DFT results

- Rb2FeO(PO4) (Cc): r2SCAN+U energy of formation -2.25 eV per atom
- Ag2BeSiO4 (I-4): r2SCAN energy of formation -1.94 eV per atom
- LiYTiO4 (Pbcm): r2SCAN energy of formation -3.33 eV per atom
- lithium technetium oxide (Li6Tc4O17) (R-3): r2SCAN energy of formation -1.77 eV per atom
- LiMgSb (P63mc): r2SCANh energy of formation -0.66 eV per atom
- Na4TeO5 (P-1): PBE energy of formation -1.51 eV per atom
- Ba2PI (R-3m): PBE energy of formation -1.48 eV per atom
- Li5ON (P-6m2): r2SCAN energy of formation -0.96 eV per atom
- Sr2CaMoO6 (P21/c): r2SCANh energy of formation -2.92 eV per atom
- platinum boride (Pt5B4) (Cmcm): PBE energy of formation -0.13 eV per atom
- Pd2P2O7 (C2/m): PBEsol energy of formation -1.51 eV per atom
- cobalt nickel aluminum silicide (Co2Ni6Al5Si3) (R3): PBE energy of formation -0.62 eV per atom
- magnesium gallium sulfide (P-3m1): r2SCAN+rVV10 energy of formation -1.08 eV per atom
- NpZn2 intermetallic (P6/mmm): PBE energy of formation -0.04 eV per atom
- LiCoP3O9 (P21): r2SCAN+U energy of formation -2.35 eV per atom
- Li2MnOSe (P4/mmm): r2SCAN+rVV10 energy of formation -1.57 eV per atom
- LuPb2 intermetallic (Cmcm): r2SCAN energy of formation -0.35 eV per atom
- GdRhIn intermetallic (P-62m): r2SCAN energy of formation -0.79 eV per atom
- lithium magnesium phosphide (LiMgP) (Pnma): LAK energy of formation -0.86 eV per atom
- Mo2N (I41/amd), no spin: PBE energy of formation -0.27 eV per atom [experiment: Mo2N (I41/amd): formation enthalpy -81.9 kJ/mol (at 298 K, by combustion calorimetry)]
- B1 barium monotelluride: r2SCAN+rVV10 energy of formation -2.11 eV per atom [experiment: formation enthalpy -266 kJ/mol (NaCl type (B1), 298 K)]
- Y2ICl2 (C2/m): r2SCAN+rVV10 energy of formation -1.91 eV per atom
- cesium silver molybdenum chloride (Cs2AgMoCl6) (Fm-3m): r2SCAN+rVV10 energy of formation -1.66 eV per atom
- Na2CoGeO4 (Pc): PBE energy of formation -1.49 eV per atom
- lithium nickel platinum oxide (Li2NiPtO4) (Imma): r2SCAN+U energy of formation -1.46 eV per atom
- Na4NiOF4 (P4/nmm): r2SCAN energy of formation -2.53 eV per atom
- Ca5S4Br2 (P-3m1): r2SCAN+rVV10 energy of formation -2.39 eV per atom
- ilmenite-type calcium metaplumbate (R-3): PBE energy of formation -1.76 eV per atom
- Nb5SiB4 (Pmmn): PBE energy of formation -0.69 eV per atom
- gadolinium hafnium nitride (GdHfN2) (R-3m): PBE energy of formation -1.69 eV per atom
- CaTiSiO5 (C2/c): r2SCAN energy of formation -3.33 eV per atom [experiment: CaTiSiO5 (sphene): formation enthalpy -619 kcal/mol]
- lithium zirconium nickel hydride (LiZrNi2H5) (P4/mmm): PBEsol energy of formation -0.38 eV per atom